{"formula": "hexagonal ordered W0.5Mo0.5S2", "sg": "P-6m2, #187", "case": "-1.5% isotropic strain within the (0001) plane", "xc": "PBE+D3(BJ)", "electron effective mass m* [m_e]": 0.50}
{"formula": "trigonal GeSi3C3Sn", "sg": "P3m1, #156", "xc": "r2SCAN", "remark": "doubtful: it includes the strain energy of another functional's geometry", "ΔH_f [eV atom⁻¹]": 0.01}
{"formula": "RuFeAl2", "sg": "P4/mmm", "xc": "PBE", "atomic volume [Å³ per atom]": 12.9}
{"formula": "rutile (TiO2)", "case": "+1.5% isotropic strain within the (001) plane", "measured": "unstrained TiO2 (P42/mnm): volume 10.40 Å³/atom (diffraction)", "xc": "PBEsol", "atomic volume [Å³ per atom]": 10.5}
{"formula": "orthorhombic InAuO", "sg": "Cmme, #67", "case": "P = 3 GPa", "xc": "PET-OMat-S (machine-learned potential)", "atomic volume [Å³ per atom]": 20.2}
{"formula": "orthorhombic Cs4InVP4", "sg": "I222, #23", "case": "shear strain of +2.25% between the [010] and [100] directions", "xc": "r2SCAN0", "remark": "doubtful: the step to a band edge, which was taken from another method's bands, may not hold here", "theoretical E_g^dir [eV]": 2.269}
{"formula": "oldhamite (CaS)", "case": "P = 2 GPa", "measured": "CaS (Fm-3m) at ambient pressure: volume 23.03 Å³/atom (diffraction)", "xc": "r2SCAN", "atomic volume [Å³ per atom]": 22.5}
{"formula": "orthorhombic InAl4As4Sb", "sg": "Imm2, #44", "xc": "MACE-MPA-0 (machine-learned potential)", "G_H [GPa]": 28.15, "Young's modulus (Voigt–Reuss–Hill average) [GPa]": 73.91, "Poisson's ratio from the Hill-averaged bulk and shear moduli": 0.313, "empirically estimated Vickers hardness [GPa]": 4.251, "polycrystalline P-wave velocity [km/s]": 4.982, "transverse acoustic velocity v_T in polycrystalline form [km/s]": 2.600}
{"formula": "cubic CdZnSc4O8", "sg": "F-43m, #216", "xc": "PBEsol", "orientationally averaged effective hole mass (harmonic average) [m_e]": 0.912}
{"formula": "In2O", "sg": "Pn-3m", "xc": "PBE", "lowest zone-centre optic mode frequency (negative when imaginary) [cm⁻¹]": -87.07}
{"formula": "rhombohedral Cs4HfTiCl12", "sg": "R-3m, #166", "xc": "PBE", "remark": "doubtful", "orientationally averaged effective hole mass (harmonic average) [m_e]": 2.849}
{"formula": "monoclinic In3GaAl2Sb6", "sg": "Cm, #8", "case": "(100) biaxial strain, ε_∥ = +1.6%, ε_⊥ = 0", "xc": "PBEsol", "ΔE vs. the undeformed cell [meV per atom]": 5.301, "mean in-plane normal stress in the tension-positive convention [GPa]": 1.621}